At the TASK level, Si substituting for Ga in In3GaAl2N6 (R3) (1 in 4) shows a computed widest band gap in the vicinity of the Fermi level of 1.697 eV and a computed occupied-unoccupied gap of 0.000 eV. At the HSE level, Nb at the Hf position (Nb_Hf) in half-Heusler HfIrSb (1/16 substitution) (remark: doubtful: the moment doesn't fit the electron count, so bands are partly filled on this k-mesh) shows a computed widest band gap in the vicinity of the Fermi level of 1.569 eV, a computed occupied-unoccupied gap of 0.000 eV, a net spin magnetic moment per cell of 0.750 μB and a maximum site-projected spin moment of 0.514 μB. Experiment gives undoped In2S3 (I41/amd) a band gap of 1.96 eV. At the HSE level, Pd at the In position (Pd_In) in In₂S₃ (indium sulfide) (R3̄c) (6.25% Pd doping) shows a computed widest band gap in the vicinity of the Fermi level of 0.778 eV, a computed occupied-unoccupied gap of 0.552 eV, a net spin magnetic moment per cell of 1 μB and a maximum site-projected spin moment of 0.429 μB. At the DSH level, As at the Sn position (As_Sn) in SnC₂O₄ (tin(II) oxalate) (C2/c) (1/6 substitution) shows a computed widest band gap in the vicinity of the Fermi level of 2.607 eV, a computed occupied-unoccupied gap of 1.144 eV, a net spin magnetic moment per cell of 1 μB and a maximum site-projected spin moment of 0.065 μB. At the HSE level, a neutral Br vacancy defect (Vac_Br) in Na₂HOBr (P2₁/m) (30-atom supercell) (remark: doubtful: the run may have ended in a false, metastable or unconverged electronic or spin state) shows a computed widest band gap in the vicinity of the Fermi level of 3.433 eV, a computed occupied-unoccupied gap of 0.000 eV, a net spin magnetic moment per cell of 0.500 μB and a maximum site-projected spin moment of 0.008 μB. According to DD-PBE0, a neutral O vacancy defect (Vac_O) (site 1 of 4) in RbLiCd₃O₄ (Cm) (27-atom supercell) has a computed widest band gap in the vicinity of the Fermi level of 2.548 eV and a computed occupied-unoccupied gap of 2.548 eV. In experiments on Ta2O5 (phase not stated), the band gap is 4.0 eV (n-type). At the HSE level, Ir at the Ta position (Ir_Ta) in Ta₂O₅ (tantalum pentoxide) (Cmmm) (1/8 substitution) (remark: doubtful) shows a computed widest band gap in the vicinity of the Fermi level of 1.586 eV. At the DD-RSH-CAM level, N at the C position (N_C) (5-fold site) in CsNaC₂ (Pbcm) (1/16 substitution) shows a computed widest band gap in the vicinity of the Fermi level of 4.454 eV, a computed occupied-unoccupied gap of 1.377 eV, a net spin magnetic moment per cell of 1 μB and a maximum site-projected spin moment of 0.092 μB. At the PBEsol0 level, As at the S position (As_S) (next to 2 Be) in BeHgZnS₃ (Imm2) (1/15 substitution) (remark: doubtful) shows a computed widest band gap in the vicinity of the Fermi level of 1.417 eV. According to HSE, S at the Se position (S_Se) in a sheet of TaSe₂ (tantalum diselenide) (1/24 substitution) has a computed widest band gap in the vicinity of the Fermi level of 0.213 eV and a computed occupied-unoccupied gap of 0.000 eV. According to r2SCAN+D3(BJ), BeP2 (C2/c) has a computed widest band gap in the vicinity of the Fermi level of 1.069 eV and a computed occupied-unoccupied gap of 1.069 eV. At the LAK level, Cs2AuH5 (I4mm) shows a computed widest band gap in the vicinity of the Fermi level of 1.817 eV and a computed occupied-unoccupied gap of 1.460 eV. According to r2SCAN+rVV10, MgLa₂SiO₆ (R3̄) has a computed widest band gap in the vicinity of the Fermi level of 4.394 eV and a computed occupied-unoccupied gap of 4.394 eV. At the HSE level, Pb₅SnS₃Se₃ (Pm) shows a computed widest band gap in the vicinity of the Fermi level of 0.585 eV and a computed occupied-unoccupied gap of 0.585 eV. Experimentally, SnO2 (P42/mnm) has a band gap of 3.6 eV (300 K, optical). At the DD-r2SCANH level, rutile SnO2 (P42/mnm) shows a computed widest band gap in the vicinity of the Fermi level of 4.082 eV and a computed occupied-unoccupied gap of 4.082 eV. At the HSE level, Li2CrO2F (P-3m1) (remark: not the ground state) shows a computed widest band gap in the vicinity of the Fermi level of 4.432 eV, a computed occupied-unoccupied gap of 4.432 eV and a maximum site-projected spin moment of 2.610 μB. According to HSEsol, Mn at the Si position (Mn_Si) in stannite-type Cu₂HgSiTe₄ (1/4 substitution) (remark: doubtful: the moment doesn't fit the electron count, so bands are partly filled on this k-mesh) has a computed widest band gap in the vicinity of the Fermi level of 0.307 eV, a computed occupied-unoccupied gap of 0.000 eV, a net spin magnetic moment per cell of 3.75 μB and a maximum site-projected spin moment of 4.306 μB. At the B3LYP+SOC level, ThPdPb (F4̄3m) shows a computed widest band gap in the vicinity of the Fermi level of 0.671 eV and a computed occupied-unoccupied gap of 0.671 eV. At the HSE level, AgAuAl₂O₄ (P6̄m2) shows a computed widest band gap in the vicinity of the Fermi level of 1.629 eV and a computed occupied-unoccupied gap of 1.629 eV. According to HSE, Mg₃VO₄ (Pm3̄m) has a computed widest band gap in the vicinity of the Fermi level of 2.872 eV, a computed occupied-unoccupied gap of 2.872 eV and a maximum site-projected spin moment of 2.606 μB. According to HSE, Se at the O position (Se_O) (3-fold site) in Ba₃WO₆ (tribarium tungstate) (C2/m) (1/24 substitution) has a computed widest band gap in the vicinity of the Fermi level of 3.543 eV and a computed occupied-unoccupied gap of 3.543 eV. Measurements on undoped SrTiO3 (Pm-3m) find a band gap of 3.2 eV (powder, photoelectrochemical photocurrent spectrum). At the HSE level, Ba at the Sr position (Ba_Sr) in cubic strontium titanate (Pm3̄m) (1/8 substitution) shows a computed widest band gap in the vicinity of the Fermi level of 3.281 eV and a computed occupied-unoccupied gap of 3.281 eV. According to r²SCAN, a neutral Ga-on-In antisite (site 1 of 2) in In2Ga2Al3Sb7 (P1) (28-atom cell) has a computed widest band gap in the vicinity of the Fermi level of 0.766 eV and a computed occupied-unoccupied gap of 0.766 eV. In experiments on undoped SnS2 (CdI2 type, berndtite, P-3m1), the band gap is 2.2 eV. According to r2SCAN+D3(BJ), B at the Sn position (B_Sn) in 1T-tin disulfide (1/9 substitution) has a computed widest band gap in the vicinity of the Fermi level of 1.167 eV and a computed occupied-unoccupied gap of 0.103 eV. At the DFT-LDA level, Cu at the Zn position (Cu_Zn) in NaZnSeH (R3̄m) (1/8 substitution) (remark: doubtful: the moment doesn't fit the electron count, so bands are partly filled on this k-mesh) shows a computed widest band gap in the vicinity of the Fermi level of 1.405 eV and a computed occupied-unoccupied gap of 0.000 eV. According to DD-RSH-CAM, Sb at the P position (Sb_P) (site 4 of 4) in SrP₃ (C2/m) (1/24 substitution) has a computed widest band gap in the vicinity of the Fermi level of 0.901 eV and a computed occupied-unoccupied gap of 0.901 eV. At the HSE level, PbSn₃Te₄ (Cmmm) shows a computed widest band gap in the vicinity of the Fermi level of 0.286 eV and a computed occupied-unoccupied gap of 0.286 eV. According to HSE06+D3(BJ), Br substituting for S in CdI2-type SiS2 (P-3m1) (1 in 36) has a computed widest band gap in the vicinity of the Fermi level of 2.160 eV and a computed occupied-unoccupied gap of 0.000 eV. At the HISS level, W₂Mo₂STe₇ (P3m1) shows a computed widest band gap in the vicinity of the Fermi level of 0.519 eV and a computed occupied-unoccupied gap of 0.519 eV. At the DD-RSH-CAM level, a neutral As vacancy defect (Vac_As) (site 3 of 5) in Ga₂Al₃As₅ (Cm) (30-atom supercell) (remark: doubtful: the run may have ended in a false, metastable or unconverged electronic or spin state) shows a computed widest band gap in the vicinity of the Fermi level of 1.015 eV, a computed occupied-unoccupied gap of 0.000 eV, a net spin magnetic moment per cell of 0.250 μB and a maximum site-projected spin moment of 0.043 μB. According to HSE, RbMgBi (P4/nmm) has a computed widest band gap in the vicinity of the Fermi level of 0.878 eV and a computed occupied-unoccupied gap of 0.878 eV. Measurements on Ba5Nb4O15 (P-3m1) find an optical gap of 3.91 eV (at an unstated temperature, from the onset of diffuse reflectance, on a powder). According to r²SCAN, Se at the O position (Se_O) (site 3 of 3) in Ba₅Nb₄O₁₅ (P3̄m1) (1/15 substitution) has a computed widest band gap in the vicinity of the Fermi level of 1.713 eV and a computed occupied-unoccupied gap of 1.713 eV.